Q: What does PET-OMAD-S (machine-learned potential) give for B2 PdAl (space group Pm-3m) (on the lattice of PdGa)?
A: The K_0 is 140 GPa.

Q: What does r2SCAN meta-GGA give for ScP (scandium phosphide) (space group P-6m2) (uniaxial [11-20] strain of -3%)?
A: The volume is 19 Å^3/atom.
As measured, unstrained ScP (Fm-3m) has a volume of 18.74 Å³/atom (diffraction).

Task: estimate the HSE06 hybrid DFT result for FeTlO3 (space group R-3) (sheared by +1.5% between the [1-100] and [11-20] axes).
Answer: max. atomic spin moment m_s 2.871 μ_B

Q: What does r2SCAN meta-GGA give for ZnCdSbN3 (space group Cm)?
A: The average distance from the Sb site to its 4 nearest neighbors is 2.009 angstrom.

Task: estimate the r2SCAN meta-GGA result for NaOsBr6 (space group R-3m) (pressurized to 1 GPa).
Answer: max. atomic spin moment m_s 2.045 μ_B

Q: What does r2SCAN meta-GGA give for Ga3Al2N4P (space group R3m) (at 3 GPa)?
A: The volume is 12 Å^3/atom.

Q: What does r2SCAN+rVV10 give for Sb4SeS2 (space group R-3m)?
A: The K_0 is 38 GPa.

Task: estimate the HSE06+D3(BJ) result for C7H10O5 (space group P21) (pressurized to 3 GPa).
Answer: volume 8 Å^3/atom
In experiments on C7H10O5 (P21) at ambient pressure, the volume is 9.03 Å³/atom (100 K, diffraction).

Q: What does MEAM (force field) give for MnFe14Co (space group Cmmm)?
A: The lowest ω_opt(Γ) (< 0 if imaginary) is 78.99 cm-1.

Task: estimate the PET-MAD-S 1.6 (machine-learned potential) result for Ta2Ir5RuGe4 (space group I4/mmm) ((001) in-plane biaxial strain of +0.8%).
Answer: volume 15 Å^3/atom

Q: What does r2SCAN meta-GGA give for TiTa3C4 (space group C2/m)?
A: The N(E) within ~0.2 eV of E_F is 0.296 states/eV per atom.

Q: What does MACE-MPA-0 (machine-learned potential) give for BaAg2Al (space group Cmcm) (remark: without LO-TO splitting)?
A: The ω_max(Γ) is 253 cm-1.

Task: estimate the PBEsol+DMFT result for BaLaFeO4 (space group I4mm).
Answer: largest paramagnetic-state d-shell local moment at long times 4.631 μ_B and largest instantaneous d-electron local moment 4.664 μ_B

Task: estimate the SevenNet-l3i5 (machine-learned potential) result for ErIrSi3 (space group I4mm) (uniaxial [001] strain of +1.6%).
Answer: volume 17 Å^3/atom

Task: estimate the DFT (PBEsol) result for Pb2ZnSnTe4 (space group P4/mmm).
Answer: N(E) within ~0.2 eV of E_F 0.238 states/eV per atom

Task: estimate the DFT (PBEsol) result for Ag2CuIn2 (space group I4/mmm).
Answer: formation energy per atom 0.1 eV per atom

Task: estimate the PET-OMAD-S (machine-learned potential) result for LaNiAl (space group P-62m) ((0001) plane strained biaxially by +2.4%, remaining dimensions unchanged).
Answer: energy relative to the unstrained structure 10.96 meV atom⁻¹ and avg. in-plane stress (+ = tension) 3.345 GPa

Q: What does PET-OMat-S (machine-learned potential) give for tetragonal cesium superoxide (remark: without LO-TO splitting)?
A: The ω_max(Γ) is 1158 cm-1.
In the lab, it shows a highest zone-centre phonon of 1134 cm⁻¹ (powder, 295 K, Raman).

Task: estimate the HSE06 hybrid DFT result for ordered In0.75Al0.25Sb0.25P0.5As0.25 (space group Ima2) ((001) in-plane biaxial strain of +2%).
Answer: calculated band gap 0.6 eV

Task: estimate the DFT-LDA result for ordered Zr0.5Ti0.5NiAuAl (space group P3m1).
Answer: volume 15 Å^3/atom

Task: estimate the r2SCAN meta-GGA result for Zr6IrBiSb (space group P-6).
Answer: volume 22 Å^3/atom

Q: What does HSE12s give for TiV2W (space group Immm) ((100) in-plane biaxial strain of -1%)?
A: The volume is 15 Å^3/atom.

Task: estimate the DFT (PBEsol) result for CF-type monocalcium aluminate.
Answer: hole conductivity effective mass (directional harmonic mean) 1.277 mₑ

Q: What does MACE-MPA-0 (machine-learned potential) give for ZrW3O8 (space group Cm) (remark: doubtful: it relaxed to a cell whose proportions differ from the given one's by over 8%)?
A: The volume is 15 Å^3/atom.

Q: What does DFT (PBEsol) give for ordered W0.5Mo0.5Co3 (space group P-6m2)?
A: The magnetic moment is 0.2 μ_B/atom.

Task: estimate the PET-OMat-S (machine-learned potential) result for Ta3Au (space group Cmmm) (pressurized to 8 GPa).
Answer: K_0 224 GPa

Task: estimate the B3PW91 result for Zn3P2O8 (space group P-1) (uniaxial [010] strain of -2.25%).
Answer: calculated smallest direct gap 5.824 eV

Task: estimate the MACE-MPA-0 (machine-learned potential) result for TaV2Si6 (space group C222) (pressurized to 2.5 GPa).
Answer: volume 13 Å^3/atom

Task: estimate the HSE06 hybrid DFT result for ordered MgAuAs0.5Sb0.5 (space group P3m1).
Answer: calculated band gap 0.0 eV

Q: What does DFT (PBEsol) give for Al5BNP3As2 (space group Pm) (+1% biaxial strain in the (100) plane)?
A: The volume is 18 Å^3/atom.

Task: estimate the DFT-LDA result for CrFe2Ni9 (space group P4/mmm).
Answer: N(E) within ~0.4 eV of E_F 1.086 states/eV per atom, spin polarization near the Fermi level -14.45 %, VRH shear modulus G 119.9 GPa, VRH-averaged elastic modulus E 310.6 GPa, elastic stiffness constant C11 354.9 GPa and elastic stiffness constant C12 203.8 GPa

Q: What does rVV10 give for CB4Cl6O (space group R3m) (sheared by +1.5% between the [0001] and [11-20] axes) (remark: doubtful: the result may have an error that comes from the set-up or the analysis)?
A: The hole conductivity effective mass (directional harmonic mean) is 5.546 mₑ.